Formula; Space group; Theory; Result; experimental value
CaMgSi; Pnma; B3LYP; "a 7.518 Å; cell length b 4.440 Å; cell length c 8.330 Å"; a = 7.475, b = 4.427, c = 8.315 Å (296 K, diffraction, on the paper's own axes)
Cu2O(SO4); C2/m; rev-vdW-DF2; volume per atom 12.1 Å³/atom; volume = 11.94 Å³/atom (diffraction)
pseudo-hollandite Cr5Se8Tl; -; HSEsol; formation energy from the elements -0.85 eV atom⁻¹; -
Y2Mo4O15 (yttrium molybdenum oxide); P21/c; HSEsol; "a 6.740 Å; cell length b 9.530 Å; cell length c 10.547 Å; lattice parameter β 105.23 °"; a = 6.811, b = 9.583, c = 10.512 Å (monoclinic, single crystal, 293 K, single-crystal X-ray diffraction, on the paper's own axes)
chalcopyrite CdP2Sn; -; optB86b-vdW; calculated direct gap Eg^dir 0.27 eV; band gap = 1.14 eV
BaB6 (barium boride); Pm-3m; r2SCAN; formation energy from the elements -0.50 eV atom⁻¹; formation enthalpy = -79.6 kcal/mol (298 K)
Ba2CuTeO6; C2/m; vdW-DF3-opt2; volume per atom 14.3 Å³/atom; Ba2CuTeO6 (I4/m): volume = 13.50 Å³/atom (diffraction)
B2CNi2Y; I4/mmm; r2SCAN; "stiffness matrix element C33 283 GPa; stiffness matrix element C44 67.4 GPa; stiffness matrix element C66 138 GPa"; C33 = 256.1 GPa (77 K, ultrasonic phase method), C44 = 64.4 GPa (300 K, ultrasound), C66 = 143 GPa (300 K, time of flight)